Within r²SCAN+rVV10, TmTlTe2 (R-3m) is found to have a shear modulus of 23 GPa and a Young's modulus (Y) of 57 GPa.
Cu2ScSnSe4 (Pm) (no spin) was studied in DFT-r2SCAN, where its bulk modulus B0 equals 66 GPa.
Within DFT-r2SCAN, V2LiB6 (P6/mmm) is found to have a bulk modulus B0 of 182 GPa.
Within DFT-PBE, Cs5AuSn4 (I-4) is found to have a formation enthalpy of -0.3 eV/atom.
KNbF3 (Pm-3m) was studied in DFT-r2SCAN, where its formation enthalpy equals -2.6 eV/atom.
Ni4Hf3Tb (Pmm2) (compare: mixture) was studied in BEEF-vdW, where its DFT formation energy E_form (BEEF-vdW) equals -0.455 eV/atom, its BEEF-vdW ensemble standard deviation of the formation energy equals 0.074 eV/atom, its spread in the energy relative to the mixture of competing phases equals 3 meV per atom and its proportion of ensemble members predicting it to be more stable than the competing-phase mixture equals 0.0 %.
Co3Y (R-3m) (double counting: fixed, kelvin: 600) was studied in PBEsol+DMFT at 600 K with a fixed double counting, paramagnetic, where its band gap of the paramagnetic state from DMFT equals 0.0 eV, its mass renormalisation factor within DMFT equals 1.9, its DMFT Sommerfeld coefficient per mole of formula units equals 30.1 mJ/(mol K²), its DMFT long-time local moment along one axis in the paramagnetic state, maximum over sites equals 0.7 μ_B and its largest DMFT instantaneous on-site magnetic moment (z component) equals 1.57 μ_B.
Within an optimally tuned hybrid with spin-orbit coupling, double perovskite NbLuBa2O6 is found to have a calculated VBM–CBM gap of 5.1 eV.
Within DFT-HSE06, AgSmS2 (R-3m) (remark: 4f levels left out) is found to have a calculated VBM–CBM gap of 2.7 eV.
Within r²SCAN+U, PdMnK2F6 (P4/mmm) is found to have a formation enthalpy of -2.5 eV/atom.
Within DFT-r2SCAN, ZnMn3CrS5 (C2) is found to have a largest local moment of 4.13 μ_B, a magnetisation μ0M of 0.00 T and an energy of the lowest non-ferromagnetic order relative to the ferromagnetic state of -148 meV per magnetic atom.
Within DFT-HSE06, Zn3Cs2S4 (Ccce) is found to have a V/N of 26 Å³ per atom.
Within DFT-HSE06, Fe2Sr2O5 (Cmmm) is found to have a formation enthalpy of -2.3 eV/atom. When Fe2Sr2O5 (Ima2) is measured, the formation enthalpy is -509.6 kcal/mol (298 K).
KH2PO2 (C2/c) was studied in DFT-HSE06, where its calculated VBM–CBM gap equals 6.7 eV.
Within DFT-PBE, DyNi4P2 (P42/mnm) is found to have a density of 8.38 g/cm^3 and a total DOS at the Fermi energy of 0.76 per eV per atom.
Within DFT-r2SCAN, Zn2CoZr3 (P4/mmm) is found to have a largest local moment of 1.63 μ_B, a magnetisation μ0M of 0.00 T, a magnitude of the spin polarisation P at the Fermi energy of 0.0 % and an energy of the lowest non-ferromagnetic order relative to the ferromagnetic state of -13 meV per magnetic atom.
Tl2PdCl6 (Fm-3m) was studied in DD-r²SCANH with spin-orbit coupling, where its Eg^dir − Eg (DD-r2SCANH) equals 0.00 eV.
Within DFT-r2SCAN, TlRu2Ge2 (I4/mmm) is found to have a formation enthalpy of 0.1 eV/atom.
Within DFT-PBE, ReLiO4 (P63mc) is found to have a V/N of 26 Å³ per atom. In the lab, ReLiO4 (P-1) shows a volume of 14.47 Å³/atom (diffraction).
Within r²SCAN, harmonic, Lu2Ba3O6 (R-3c) (element: Lu) is found to have an RMS displacement of Lu along one axis at 298 K (r2SCAN) of 0.071 Å.
Th6GdCe2 (I4mm) was studied in DFT-r2SCAN, where its largest local moment equals 7.62 μ_B, its magnetisation μ0M equals 0.34 T and its magnitude of the spin polarisation P at the Fermi energy equals 7 %.
TiU4C3 (R-3m) was studied in DFT-r2SCAN, where its formation enthalpy equals -0.4 eV/atom.
Sc3B5C (P-62m) was studied in DFT-r2SCAN, where its total magnetic moment per atom equals 0.0 μ_B/atom.
CuLa2RbS6 (Imm2) was studied in DFT-HSE06, where its calculated VBM–CBM gap equals 1.6 eV.